First-principles data

Calculations on Cd7Al (Fm-3m) with PET-OMat-S (machine-learned potential) yield a cell volume per atom of 22.2 Å3/atom.
Calculations on monoclinic SiTe (No. 8) with MN15 yield a theoretical band-gap energy of 1.98 eV. When SiTe (amorphous) is measured, the optical gap is 1.24 eV (mobility edge to mobility edge transition, pump-probe reflectivity).
With DFT-LDA, we obtain for Ca3Cu2O5 (Immm) a mean density of states in a window of roughly ±0.2 eV centred on EF of 0.231 states/eV per atom.
With HSE06 hybrid DFT, we obtain for cubic Rb2SiH6 (No. 225) a formation enthalpy of -0.20 eV atom⁻¹.
Calculations on monoclinic Li2GeSe3 (No. 9) with r2SCAN meta-GGA yield a harmonic average of the effective mass of holes over crystal directions of 0.621 m_e.
Calculations on tetragonal Nb4CrMn3 (No. 123) with PET-OMat-S (machine-learned potential) yield a formation enthalpy of -0.09 eV atom⁻¹.
With DSH, we obtain for tetragonal Ga2Te5 (No. 87) (+3% uniaxial deformation along [100], cell otherwise fixed) a theoretical band-gap energy of 1.73 eV. In experiments on Ga2Te5 (I4/m), the smallest direct gap is 1.36 eV (film, optical absorption corrected for scattering).
Calculations on Rb2SrSn2Te4 (C2/m) with MACE-MPA-0 (machine-learned potential) (remark: without LO-TO splitting) yield a highest phonon wavenumber at q = 0 (without LO–TO splitting) of 153 cm⁻¹.
Calculations on Ta2WCo5Ni4 (Pmm2) with v2-sregTM yield a theoretical band-gap energy of 0.00 eV.
With r2SCAN meta-GGA, we obtain for Cd6InSb (I4/mmm) a lowest q = 0 optical phonon frequency ν_opt (minus sign if imaginary) of 20.02 cm⁻¹.
Calculations on AgInTe2 (Amm2) with SevenNet-l3i5 (machine-learned potential) yield a lowest q = 0 optical phonon frequency ν_opt (minus sign if imaginary) of 15.73 cm⁻¹.
Calculations on Mo3Al2C (P4132) (-1.6% uniaxial strain along [111]) with PET-MAD-S 1.6 (machine-learned potential) yield a cell volume per atom of 13.2 Å3/atom.
Calculations on cubic CoNi3Se4 (No. 215) with DFT-LDA yield a net spin moment of 0.14 Bohr magnetons per atom.
Calculations on Co2BiAsS2 (P21) with DFT (PBEsol) yield a formation enthalpy of -0.39 eV atom⁻¹.
Calculations on orthorhombic Rb2NaFeBr6 (No. 71) (uud state) with B3LYP yield a largest local spin magnetic moment μ_spin of 3.933 μ_B and a ΔE vs. the FM-start solution of -9.672 meV per Fe atom.
With PBE0, we obtain for orthorhombic ZnGaNO (No. 29) (remark: doubtful: the result may have an error that comes from the set-up or the analysis) a threshold energy for strong absorption (10 per micrometer) of 3.678 eV.
Calculations on rhombohedral CoPtCu5 (No. 160) ((0001) plane strained biaxially by -1.2%) with r2SCAN meta-GGA yield a net spin moment of 0.26 Bohr magnetons per atom.
Calculations on tetragonal LuFeNO (No. 123) (AFM ↑↓↑↓) with HSE06 hybrid DFT yield a largest local spin magnetic moment μ_spin of 3.426 μ_B and a ΔE vs. the FM-start solution of -1.525 meV per Fe atom.
With r2SCAN meta-GGA, we obtain for ZnSiP2 (Aem2) a cell volume per atom of 19.0 Å3/atom.
With rev-vdW-DF2, we obtain for rhombohedral Sn3S5Se (No. 146) a formation enthalpy of -0.48 eV atom⁻¹.
With mTASK, we obtain for triclinic C3H7NO2 (No. 2) (at a pressure of 2 GPa) a me* of 4.24 m_e.
With RPA@r²SCAN, we obtain for monoclinic InSbSe2 (No. 12) a formation enthalpy of -0.39 eV atom⁻¹.
Calculations on tetragonal Lu4CuIn3 (No. 123) (biaxially strained by +2.4% in the (001) plane, cell otherwise fixed) with r2SCAN meta-GGA yield an avg. in-plane stress (+ = tension) of 3.148 GPa.
Calculations on tetragonal MgPd5Al4 (No. 123) with SCAN yield a mean density of states in a window of roughly ±0.2 eV centred on EF of 0.326 states/eV per atom.
Calculations on trigonal TiO2 (No. 152) with DFT (PBEsol) yield a me* of 1.15 m_e. As measured, TiO2 (anatase, I41/amd) has an electron mass of 1 m_e (single crystal).
With DFT (PBEsol), we obtain for CsCrSO6 (P312) (spins 120° spiral) a net spin moment of 0.00 Bohr magnetons per atom.
Calculations on tetragonal LaSnO (No. 129) with MACE-MPA-0 (machine-learned potential) yield a formation enthalpy of -2.31 eV atom⁻¹.
Calculations on LaP (Pm-3m) with r2SCAN meta-GGA yield a D_calc of 5.816 g/cm³, a mean NN distance of 3.158 Å, a lattice parameter a of 3.647 Å and an average distance from the P site to its 10 nearest neighbors of 3.256 Å. When LaP (Fm-3m) is measured, the density is 5.157 g/cm³ (X-ray).
Calculations on orthorhombic Mn3Co5 (No. 25) ((001) plane strained biaxially by +1.5%) with MEAM (force field) yield an E(ε) − E(0) of 4.127 meV/atom and an avg. in-plane stress (+ = tension) of 3.837 GPa.
With HLE17, we obtain for orthorhombic Hf2Ti2In (No. 47) (biaxially strained by +2% in the (001) plane, cell otherwise fixed) a mean density of states in a window of roughly ±0.2 eV centred on EF of 1.302 states/eV per atom.
With TPSS, we obtain for Ba2AgAuIn (Pmmm) a mean density of states in a window of roughly ±0.4 eV centred on EF of 0.620 states/eV per atom.
With r2SCAN meta-GGA, we obtain for h-ZrRuP (P-62m) (+0.5% biaxial strain in the (11-20) plane) an E(ε) − E(0) of 0.845 meV/atom and an avg. in-plane stress (+ = tension) of 1.813 GPa.